Crystal & Space group & Theory & Atomic volume [Å^3/atom] & experiment \\
\hline
NpPa$_2$K$_2$Se$_6$ & #12 & r²SCAN+rVV10 & 32.5 & - \\
CoCu$_3$Cs$_2$F$_{10}$ & #2 & r²SCAN+U & 15.5 & - \\
SrCeBr6 & C2/c & r²SCAN+rVV10 & 37.6 & - \\
C$_{32}$H$_{30}$O$_8$S$_2$ & #2 & r²SCAN+rVV10 & 9.3 & volume 9.78 Å³/atom (100 K, diffraction) \\
BaInSi & Imma & r²SCAN & 29.0 & - \\
CaBe2Ge2-type Ni$_2$ThP$_2$ & - & r²SCAN & 15.1 & - \\
Ni6PdPt5 & Immm & r²SCAN & 13.1 & - \\
Sb$_2$Se$_2$BrCl & #156 & r²SCAN+rVV10 & 28.9 & - \\
PtPdLa$_4$I$_2$ & #10 & r²SCAN+rVV10 & 32.6 & - \\
C$_{14}$H$_{12}$CdO$_7$ & #46 & r²SCAN+rVV10 & 9.8 & - \\
RhNiBa$_2$ & #160 & r²SCAN+rVV10 & 33.0 & - \\
Al$_3$Ga$_2$Hf & #115 & r²SCAN & 17.8 & - \\